According to rVV10, HgCP₂ (P2₁/c, #14) has a volume of 23.6 Å³ per atom.
At the r²SCAN level, CsLiMgTe2 (C2/m) shows a mean electron effective mass of 0.29 electron masses.
At the rVV10 level, YLu₂F₃Br₆ (C2/m, #12) (uniaxial [001] strain of +1%, laterally clamped) shows an energy relative to the unstrained cell of 0.485 meV/atom and a uniaxial stress, positive in tension of 0.559 GPa.
According to PBEsol, CdSnSTe (Pmm2, #25) has a volume of 27.0 Å³ per atom.
At the MACE-MPA-0 (machine-learned potential) level, Y₂Ag₄GaSi₃ (Amm2, #38) shows a transverse speed of sound in a polycrystal of 2.553 km/s and an elastic Debye temperature of 317.4 K.
According to PBEsol, Rb₂NaIrCl₆ (Fm3̄m, #225) has a Poisson's ratio (Hill average) of 0.287, a longitudinal speed of sound in a polycrystal of 3.251 km/s, a transverse speed of sound in a polycrystal of 1.777 km/s and an elastic Debye temperature of 200.2 K.
At the PBEsol level, ordered KCuSe₀.₂₅S₀.₇₅ (Imm2, #44) (+2.4% biaxial strain parallel to (010)) (remark: without LO-TO splitting) shows a highest zone-center phonon frequency of 287 cm⁻¹.
At the SCAN+rVV10 level, cobalt monoboride (Cmcm, #63) shows a volume of 7.5 Å³ per atom. When CoB (Pnma) is measured, the volume is 7.86 Å³/atom (diffraction).
At the TM level, MgYScPt₂ (I4̄m2, #119) (+1.5% biaxial strain parallel to (001)) shows a volume of 20.8 Å³ per atom.
At the HSE06 level, PbSn₅Se₆ (C2/m, #12) shows a volume of 27.6 Å³ per atom.
According to PET-OMat-S (machine-learned potential), SrHgSi (P6₃/mmc, #194) has a volume of 26.8 Å³ per atom.
At the PBEsol level, Ca2Mn2Rh2AsP3 (C2) (remark: doubtful: it relaxed to a cell whose proportions differ from the given one's by over 8%) shows a density of states within about 0.4 eV of the Fermi level of 0.529 states/eV per atom, a shear modulus (Hill average) of 77.27 GPa, a Young's modulus (Hill average) of 187.8 GPa, a highest zone-centre vibration of the computed cell of 430.1 cm⁻¹, an energy of mixing from CaMnRhP2 and CaMnRhAs2 in the I-4m2 structure of 2.411 meV/atom and a Poisson's ratio (Hill average) of 0.215.